First-principles data

(01-11)-oriented Sn<sub>16</sub>Au<sub>4</sub>Pd<sub>11</sub>Os surface (P-3m1, No. 164) by DFT (r2SCAN) → surface energy 1.00 J/m2
ZrTe<sub>2</sub>O<sub>8</sub> (P2, No. 3) by hybrid DFT (HSE06) → theoretical band gap 4.36 eV
Tc<sub>4</sub>ThGe<sub>2</sub> (Pnnm, No. 58) by DFT (r2SCAN) → formation energy -0.41 eV/atom
CsVO2Cl2 (Pnma), (211) surface by r2SCAN+rVV10 → surface energy 0.24 J/m2
tetragonal chalcocite (copper(I) sulfide), temperature: 300 by DFT (r2SCAN) → lattice thermal conductivity along c at 300 K by the Boltzmann equation in r2SCAN 0.87 W/(m K); vs experiment: Cu2S (phase not stated): thermal conductivity 0.00418 W/(cm K) (293.2 K, electrical conductivity 370 S/cm)
baddeleyite (zirconia) by DFT (r2SCAN) → volume 11.8 Å³/atom; vs experiment: volume 11.70 Å³/atom (diffraction)
VAg<sub>2</sub>KO<sub>4</sub> (C2/c, No. 15) by r2SCAN+rVV10 → formation energy -1.64 eV/atom
Ca2SnO4 (Pbam) by HSEsol → theoretical band gap 4.58 eV; vs experiment: band gap 5.05 eV